Computed values

1. Al (Fm-3m): GGA-PBE density of electronic states g(E) within roughly 0.2 eV on either side of the Fermi level 0.395 states/eV per atom, Fermi-surface average of vF 15.07 10⁵ m/s, modulus of rigidity (Hill average) 31.53 GPa, Young's modulus E in the Hill approximation 83.45 GPa, elastic stiffness coefficient c11 114.4 GPa, elastic stiffness coefficient c12 60.73 GPa; vs observed: shear modulus 26 GPa (typical value), Young's modulus 72 GPa (fcc, 293 K), C11 108.2 GPa (single crystal, 293 K, isothermal), C12 63 GPa (single crystal, 300 K)
2. Na6 O1 S5 (P3, No. 143), +2% uniaxial deformation along [1-100], cell otherwise fixed: MACE-MPA-0 (machine-learned potential) strain energy 1.329 meV per atom, uniaxial normal stress (compression negative) 0.931 GPa
3. lead germanide PbGe (F-43m, No. 216), ε_[111] = +1.6%, uniaxial: LDA density of electronic states g(E) within roughly 0.2 eV on either side of the Fermi level 0.168 states/eV per atom, Fermi-surface average of vF 8.258 10⁵ m/s, strain energy 1.854 meV per atom, uniaxial normal stress (compression negative) 1.195 GPa
4. magnesium cadmium oxide Mg2CdO3 (C2/m, No. 12), biaxial ε∥ = -0.75%, (100) plane: GGA-PBEsol (remark: doubtful) hole effective mass (harmonic mean over directions) 1.234 m_0
5. hafnium tungsten titanium nitride Hf3WTi2N6 (C2/m, No. 12): PET-OMAD-S (machine-learned potential) ΔHf -1.61 eV atom⁻¹
6. molybdenum indium selenide Mo3InSe3 (P6_3/m, No. 176), ε_[11-20] = -1.5%, uniaxial: LDA calculated VBM–CBM gap 0.00 eV; vs observed: unstrained Mo3InSe3 (P63/m): band gap 0 eV (a metal, no gap)
7. ordered Ba0.25Sr0.25Ca0.5TiO3 (I4/mmm, No. 139), biaxial ε∥ = +2%, (001) plane: rigid-ion Morse (force field) mean atomic volume 12.2 A^3/atom
8. ZrSnSe4, sheet: LDA E_vac − EF 6.02 eV
9. zinc-blende ScN: optB86b-vdW calculated VBM–CBM gap 2.39 eV; vs observed: ScN (Fm-3m): band gap 0.9 eV
10. Li-Sc-Zr compound LiScZr2 (Pmm2, No. 25), at 6 gigapascals: PET-OMat-S (machine-learned potential) mean atomic volume 20.2 A^3/atom
11. ordered LiGa0.5Al0.5O2 (C222_1, No. 20), biaxial ε∥ = -2%, (001) plane: GGA-PBE conduction-band effective mass 0.45 m_0
12. ordered Sn0.25Ge0.125Si0.625 (P3m1, No. 156): PET-MAD-S 1.6 (machine-learned potential) lowest zone-centre optic mode frequency (negative when imaginary) 39.07 cm⁻¹
13. ordered Sn0.2Si0.8 (R3m, No. 160): r2SCAN+SOC mean atomic volume 22.8 A^3/atom
14. Ba1 Ge2 O6 Pb1 (P4/mmm, No. 123): r²SCAN ΔHf -1.89 eV atom⁻¹
15. Co-Ag compound CoAg (P-6m2, No. 187): EAM (force field) mean atomic volume 14.3 A^3/atom
16. rock-salt HfN (Fm-3m), +2.4% biaxial strain in the (001) plane, other dimensions held: GGA-PBEsol lowest zone-centre optic mode frequency (negative when imaginary) 441.8 cm⁻¹
17. ordered Ge2.5Si0.5N4 (R-3m, No. 166), biaxial ε∥ = +2%, (0001) plane: PET-OMat-S+D3(BJ) (machine-learned potential) strain energy 13.62 meV per atom, direction-averaged in-plane stress σip (positive for tension) 10.63 GPa
18. WPb2 (P6222): GGA-PBE ρ 14.58 g cm⁻³, ⟨dNN⟩ 2.992 Å, a-axis length 5.565 Å, lattice parameter c 7.621 Å, average nearest-neighbor distance at the 10-coordinate Pb site 3.133 Å
19. aluminum scandium tantalum oxide AlScTa2O8 (P2, No. 3), at 8 gigapascals: GLLB-SC calculated direct band gap 6.651 eV
20. tantalum chromium nitride Ta2CrN3 (P-6m2, No. 187), at 4 gigapascals: PET-OMAD-S (machine-learned potential) mean atomic volume 9.7 A^3/atom
21. Sb1 Te1 (P-3m1, No. 164): GGA-PBE calculated VBM–CBM gap 0.00 eV
22. rock-salt TiN (Fm-3m), -2% uniaxial strain along [001]: PW91 density of electronic states g(E) within roughly 0.2 eV on either side of the Fermi level 0.423 states/eV per atom, Fermi-surface average of vF 7.012 10⁵ m/s, strain energy 6.760 meV per atom, uniaxial normal stress (compression negative) -11.37 GPa
23. SnSTe, sheet, on the lattice of MoSTe: GGA-PBE (remark: doubtful) E_vac − EF 5.50 eV
24. PbAlGeH (P3m1), -1.5% uniaxial strain along [0001]: GGA-PBEsol (remark: doubtful) density of electronic states g(E) within roughly 0.2 eV on either side of the Fermi level 0.115 states/eV per atom
25. titanium niobium oxide TiNbO4 (P-4m2, No. 115): GGA-PBEsol ρ 5.639 g cm⁻³, ⟨dNN⟩ 1.961 Å, a-axis length 3.449 Å, lattice parameter c 5.070 Å, average nearest-neighbor distance at the 4-coordinate Ti site 1.963 Å
26. ordered Ta0.5Nb2.5CN2 (C2/m, No. 12), biaxial ε∥ = +0.8%, (010) plane: r²SCAN density of electronic states g(E) within roughly 0.4 eV on either side of the Fermi level 0.346 states/eV per atom, strain energy 2.436 meV per atom, direction-averaged in-plane stress σip (positive for tension) 4.445 GPa
27. body-centered tetragonal Sn (I4/mmm, No. 139), -3.6% uniaxial deformation along [100], cell otherwise fixed: GGA-PBEsol density of electronic states g(E) within roughly 0.2 eV on either side of the Fermi level 0.524 states/eV per atom, Fermi-surface average of vF 15.55 10⁵ m/s, uniaxial normal stress (compression negative) -2.697 GPa
28. Cu1 Lu1 S1 Se1 (I4_1md, No. 109): GGA-PBE ΔHf -1.10 eV atom⁻¹
29. indium gallium nitride InGa5N6 (Cm, No. 8): GGA-PBEsol ΔHf -0.49 eV atom⁻¹
30. ordered Sn0.5Si0.5C (P6_3mc, No. 186), biaxial ε∥ = -0.8%, (0001) plane: PET-OMAD-S+D3(BJ) (machine-learned potential) (remark: without LO-TO splitting) highest phonon wavenumber at q = 0 (without LO–TO splitting) 888 cm⁻¹
31. ordered PbS0.5Se0.5 (C2/m, No. 12): revPBE (remark: doubtful) hole effective mass (harmonic mean over directions) 0.164 m_0
32. manganese arsenide Mn2As (P4/nmm, No. 129): r²SCAN mean atomic volume 15.7 A^3/atom; vs observed: volume 14.86 Å³/atom (diffraction)